DFT-PBEsol run on La3Y4Ni3 [P63mc] finished: mean atomic volume = 25 Å^3/atom
r2SCAN+rVV10 run on KH₂AsO₄ [I4cm] finished: mean atomic volume = 13 Å^3/atom
HSEsol run on ordered NaBeAs₀.₅P₀.₅ [P-6m2] finished: mean atomic volume = 18 Å^3/atom
DFT-PBE run on half-Heusler YPtSb finished: mean atomic volume = 24 Å^3/atom; vs lab value: volume 23.05 Å³/atom (diffraction)
DFT-r2SCAN run on CaCd₂Si₂ [I4/mmm] finished: magnetic moment per atom = 0.0 μB per atom
DFT-r2SCAN run on Na₂IrTl [Fm-3m] finished: mean atomic volume = 20 Å^3/atom
r2SCAN0 run on cubic perovskite NaMgF₃ finished: calculated smallest valence-to-conduction band separation at the same k-point = 10.26 eV, crystal density = 3.01 g/cm^3, energy relative to the most stable decomposition products = 51 meV atom⁻¹; vs lab value: NaMgF3 (orthorhombic perovskite, Pnma): density 3.058 g/cm³ (298 K)
DFT-PBE run on NiReO₄ [Cmmm] finished: crystal density = 8.16 g/cm^3, energy relative to the most stable decomposition products = 118 meV atom⁻¹, crystal binding energy relative to isolated atoms = 5.46 eV/atom, D(E_F) = 0.09 per eV per atom